Simulation summary

[r²SCAN] Rh3Sn7 [Im-3m]: volume = 20.9 Å3/atom
[r²SCAN] Cu1 Ge1 Si3 Zr2 [Cmcm]: volume = 16.3 Å3/atom
[r²SCAN+rVV10] Br5 Hg2 Li1 [P1]: volume = 29.1 Å3/atom
[r²SCAN+rVV10] AmSe2At2 [P-1]: volume = 36.1 Å3/atom
[r²SCAN] V3Au [Cmmm]: volume = 14.6 Å3/atom [experiment: V3Au (Pm-3m): volume = 15.57 Å³/atom (diffraction)]
[r²SCAN] Al1 Ca2 Ir2 Zn3 [Cm]: volume = 19.3 Å3/atom
[r²SCAN] inverse Heusler Mn₂CoSi: volume = 11.2 Å3/atom
[r²SCAN+rVV10] C₁₂H₁₄BrCuN₂ [P1̄]: volume = 9.7 Å3/atom